Simulation summary

When the (100) facet of LiAuS<sub>2</sub> (space group C2/m) (16.8 Å thick film) is calculated with AM05, the surface energy is 0.2 J/m2.
When the (10-10) facet of YbZnPb (space group P6<sub>3</sub>mc) (8.1 Å thick film) is calculated with DFT-LDA (remark: doubtful: it includes the strain energy of another functional's geometry), the surface energy is 1.2 J/m2.
When an Al-for-Co substitution in ZrCo<sub>4</sub>Au (space group F-43m) (1 of 16 replaced) is calculated with DFT (PBEsol) (remark: doubtful), the net spin moment of the cell is 15.67 μB.
When the (100) surface of Ba2CdB2O6 (space group C2/m) (4.2 Å film) is calculated with HSE03, the calculated band gap is 3.2 eV.
When Ta<sub>2</sub>VMo<sub>3</sub> (space group R-3m) is calculated with OFR2 (remark: doubtful: it includes the strain energy of another functional's geometry), the energy of mixing from TaV2 and TaMo2 in the Fd-3m structure is -63.77 meV/atom.
When a neutral Fr-on-Rb antisite in FrRb2Br3 (space group P-3m1) (24-atom cell) is calculated with r2SCAN meta-GGA, the mean outward shift of the defect site's first shell of neighbours is 0.131 Å and the largest shift of a host atom is 0.138 Å.
When an Au-for-Pd substitution (next to 12 Pd) in TiPd<sub>7</sub> (space group C2/m) (1 of 28 replaced) is calculated with r2SCAN+rVV10, the density of states within about 0.4 eV of the Fermi level is 0.762 states/eV per atom.
We ran DFT (PBEsol) on LaPdSi (space group I41md) and found that its lattice constant a is 4.231 Å and its lattice constant c is 14.53 Å.
When In<sub>4</sub>Ga<sub>4</sub>As<sub>3</sub>Sb<sub>5</sub> (space group P1) is calculated with r2SCAN meta-GGA, the lattice constant a is 6.215 Å, the lattice constant b is 8.697 Å and the lattice constant c is 9.750 Å.
We ran HSE06 hybrid DFT on the (010) facet of MgNiIn (space group Pnma) (6.4 Å thick film) (remark: doubtful) and found that its density of states within about 0.2 eV of the Fermi level is 0.519 states/eV per atom.
When Rh7Pt5 (space group C2/m) is calculated with r2SCAN meta-GGA, the density of states within about 0.4 eV of the Fermi level is 1.473 states/eV per atom.
We ran r2SCAN meta-GGA on neutral antisite Ga on the Zn sublattice (site 1 of 2) in Zn<sub>3</sub>GaO<sub>4</sub> (space group I-42m) (supercell of 32 atoms) and found that its mean outward shift of the defect site's first shell of neighbours is 0.249 Å and its largest shift of a host atom is 0.955 Å.
We ran r2SCAN+rVV10 on a Sb-for-Hf substitution in cubic HfV<sub>2</sub>O<sub>7</sub> (space group Pa-3) (1 of 4 replaced) and found that its substitution energy is 7.8 eV.
When an Au-for-Pd substitution (site 2 of 3) in Zr<sub>3</sub>Pd<sub>5</sub> (space group P4/mmm) (1 of 20 replaced) is calculated with HISS, the density of states within about 0.4 eV of the Fermi level is 0.393 states/eV per atom.
We ran rev-vdW-DF2 on Au substituting for Sc in Sc2C (space group P-3m1) (1 in 18) (remark: doubtful: it includes the strain energy of another functional's geometry) and found that its substitution energy is 1.0 eV.
We ran DFT (PBEsol) on hexagonal PtSn and found that its volume is 20 Å³/atom. Measurements on it find a volume of 19.78 Å³/atom (diffraction).